Calculated properties

compound & symmetry & system & functional & result & experimental value \\
\hline
beta-iron(II) sulfate & - & - & PBE0 & volume 12.0 Å³ per atom & volume = 11.81 Å³/atom (293 K, diffraction) \\
orthorhombic perovskite scandium aluminate & - & - & DFT-r2SCAN & stiffness matrix element C33 414 GPa; stiffness matrix element C44 127 GPa; stiffness matrix element C66 168 GPa & - \\
AlTi4N3 & P63/mmc & - & rVV10 & length of lattice vector a 3.008 Å; length of lattice vector c 23.541 Å & a = 2.99, c = 23.38 Å (hexagonal, 298 K) \\
InCl3 & C2/m & - & DFT-HSE06 & heat of formation -1.24 eV atom⁻¹ & formation enthalpy = -1.392 eV/atom (298 K) \\
L12 PdAu₃ & - & - & DFT-PBE & volume 17.2 Å³ per atom & - \\
Zr2Ga & I4/mcm & - & BLYP & net magnetic moment μ 0.00 μ_B/atom & - \\
3C-SiC & F-43m & - & revPBE & volume 10.6 Å³ per atom & volume = 10.35 Å³/atom (diffraction) \\
scheelite SrWO4 & I41/a & - & vdW-DF2 & volume 15.7 Å³ per atom & - \\
orthorhombic Pd₂Ga & Pnma, orthorhombic & - & DFT-r2SCAN & length of lattice vector a 5.540 Å; b-axis length 4.055 Å; length of lattice vector c 7.798 Å & a = 5.483, b = 4.056, c = 7.786 Å (295 K, diffraction, on the paper's own axes) \\
MnPS3 & C2/m & - & rVV10 & volume 20.6 Å³ per atom & - \\
beta-gallium(III) nitride & - & - & optB88-vdW & transverse optical phonon frequency at the Γ point 523 1/cm & zone-centre TO phonon = 555 cm⁻¹ (zincblende, 298 K, Raman) \\
alpha-MnMoO4 & C2/m & - & DFT-HSE06 & volume 14.4 Å³ per atom & volume = 14.23 Å³/atom (diffraction) \\
KTaO3 & Pm-3m & - & BLYP & maximum Gamma-point phonon wavenumber with the LO-TO correction 741 1/cm & - \\
perovskite gadolinium scandate & - & - & DFT-PBE & volume 12.8 Å³ per atom & volume = 12.47 Å³/atom (diffraction) \\
zinc-blende cadmium sulphide & F-43m, cubic & - & r²SCAN0 & computed smallest direct band-gap energy Eg,dir 3.04 eV & band gap = 2.42 eV (sphalerite, 298 K) \\
gallium(III) phosphide & - & - & AM05 & volume 20.2 Å³ per atom & volume = 20.24 Å³/atom (diffraction) \\
beta1-trinickel silicide & - & - & DFT-PBE & volume 10.8 Å³ per atom & - \\
AlOCl & Pmmn & - & LAK & volume 15.0 Å³ per atom & volume = 16.71 Å³/atom (diffraction) \\
mullite-type Bi₂Ga₄O₉ & - & - & DFT-r2SCAN & computed smallest direct band-gap energy Eg,dir 3.45 eV & band gap = 2.75 eV (powder) \\
spinel silicon nitride & - & - & revPBE & volume 8.5 Å³ per atom & Si3N4 (P63/m): volume = 10.39 Å³/atom (150 K, diffraction) \\
rock-salt lanthanum monosulfide & - & - & r²SCANh & volume 25.4 Å³ per atom & volume = 25.08 Å³/atom (diffraction) \\
orthorhombic YAu₃ & Pmmn, orthorhombic & - & MS2 & heat of formation -0.71 eV atom⁻¹ & - \\
monoclinic Zn₂MoO₄(TeO₃) & P2₁, monoclinic & at the r²SCAN equilibrium geometry & HSE06 with spin-orbit coupling & computed electronic band gap 4.79 eV & - \\
cubic trichromium silicide & Pm-3n, cubic & - & AM05 & bulk modulus 268 GPa & - \\